DFT results

DFT (r2SCAN) gives KNiCoSe2 (potassium nickel cobalt selenide) (No. 119) an atomic volume of 20.8 Å^3/atom.
r2SCAN+rVV10 gives BiTeCl (P-3m1) an atomic volume of 33.1 Å^3/atom.
DFT (r2SCAN) gives YFe2Co3 intermetallic (No. 191) an atomic volume of 14.2 Å^3/atom.
DFT (PBE) predicts that Au3ZnAl3 (R3c) has an atomic volume of 17.3 Å^3/atom.
r2SCAN+U gives BiNiReO6 (bismuth nickel rhenium oxide) (No. 9) an atomic volume of 15.1 Å^3/atom.
DFT (r2SCAN) predicts that yttrium orthoborate (No. 62) has an atomic volume of 10.7 Å^3/atom. Experiment gives YBO3 (Cmcm) a volume of 10.89 Å³/atom (diffraction).
r2SCAN+rVV10 gives ytterbium diiodide (No. 186) an atomic volume of 39.2 Å^3/atom.
hybrid DFT (HSE06) predicts that GeF3 (No. 225) has an atomic volume of 16.5 Å^3/atom.
r2SCAN+rVV10 gives Cs2Na2TiTe4 (cesium sodium titanium telluride) (No. 21) an atomic volume of 41.3 Å^3/atom.
DFT (r2SCAN) predicts that Pd2Be (I4/mmm) has an atomic volume of 12.4 Å^3/atom.
r2SCAN+rVV10 gives KAgPdF6 (potassium silver palladium fluoride) (No. 82) an atomic volume of 16.0 Å^3/atom.
DFT (r2SCAN) gives Sr2FeSnO6 (strontium iron tin oxide) (No. 123) an atomic volume of 12.4 Å^3/atom.